GaAlHgSe₂Te₂ in C2 by r2SCAN (remark: doubtful) => m_e* 0.17 m_0
Lu3Ga2Al2N7 in R3m by r2SCAN+SOC => directionally averaged hole effective mass (harmonic mean) 0.442 m_0
intermetallic TiIrCuAl₅ in P3m1, under biaxial strain of +1% in the (0001) plane by LDA => calculated energy band gap 0.00 eV
cubic HfCs₂Br₆, with the lattice vectors of Cs₂PoBr₆ by r2SCAN+SOC => calculated energy band gap 3.59 eV
LiAlO₂ (lithium aluminum oxide) in I4̄2d by r2SCAN => calculated energy band gap 5.97 eV
ScSbSTe2 in Cm by SCAN => density of states within about 0.2 eV of the Fermi energy 0.174 states/eV per atom
SiSe₂ in Ibam by HSE06+D3 => volume per atom 30.0 Å³/atom [experiment: volume 28.25 Å³/atom (diffraction)]
Zn₂CdSTe₂ in C222, under biaxial strain of +2% in the (001) plane by PBEsol => density of states within about 0.2 eV of the Fermi energy 0.027 states/eV per atom, strain energy 4.639 meV per atom, average in-plane stress (tensile positive) 1.508 GPa
Sc₂Se₂Te in Immm, under biaxial strain of +1% in the (001) plane by PBEsol (remark: doubtful) => m_e* 0.43 m_0
Mg₃S₂Se in Cc by HSE06 => E_f -1.50 eV/atom
BiIn₂Ni₂Pd₂Sb in Pm by r2SCAN => density of states within about 0.2 eV of the Fermi energy 0.488 states/eV per atom
Zr2WGe6 in C222 by r2SCAN+SOC => volume per atom 16.9 Å³/atom
Rb2GeCl4 in C2/m by PBEsol => E_f -1.50 eV/atom
Heusler SnCo₂Mn, +2% strain applied along the [110] axis by r2SCAN => volume per atom 13.3 Å³/atom [experiment: unstrained SnCo2Mn (Fm-3m): volume 13.57 Å³/atom (diffraction)]
Pb2Cr3As2O2 in I-4m2 by LDA => density of states within about 0.2 eV of the Fermi energy 0.689 states/eV per atom, degree of spin polarisation around E_F 49.08 %, largest local magnetic moment (spin contribution) 3.004 Bohr magnetons
Mg₅VO₆ (magnesium vanadium oxide) in C2/m by HSE06 => calculated energy band gap 3.10 eV